First-principles data

Task: estimate the HSE06 result for Mo3Mg2O8 (#186).
Answer: calculated E_gap 3.0 eV

Q: What does DD-RSH-CAM with spin-orbit coupling give for Ag3SbS3 (P21/c)?
A: The calculated E_gap is 2.3 eV.
In experiments on Ag3SbS3 (pyrargyrite, R3c), the band gap is 1.84 eV (powder, diffuse reflectance spectroscopy).

Task: estimate the r²SCAN+rVV10 result for CdCuGe3As5 (#1).
Answer: calculated E_gap 0.0 eV

Q: What does HSE06 give for AlLaSrO4 (#107)?
A: The calculated E_gap is 4.6 eV.

Task: estimate the HSE06 result for BaGaAlO4 (P63).
Answer: calculated E_gap 5.5 eV

Q: What does HSE06 give for V7SbO20 (#1)?
A: The calculated E_gap is 2.8 eV.

Q: What does HSE06 give for Hf4GeSe9 (#166)?
A: The calculated E_gap is 1.0 eV.

Task: estimate the r2SCAN result for ReMo2GaO8 (#8).
Answer: calculated E_gap 1.4 eV

Q: What does PBEsol give for NaSrTa2O6 (R-3)?
A: The calculated E_gap is 0.0 eV.

Task: estimate the r²SCANh result for GaSiSb (#92).
Answer: calculated E_gap 1.6 eV

Q: What does r2SCAN give for InMg2N (#194)?
A: The calculated E_gap is 0.0 eV.

Q: What does an optimally tuned hybrid with spin-orbit coupling give for CuPt-type In0.5Ga0.5P?
A: The calculated E_gap is 1.5 eV.
In experiments on it, the band gap is 1.85 eV (CuPt-ordered, 298 K, ordered alloy, smallest gap observed).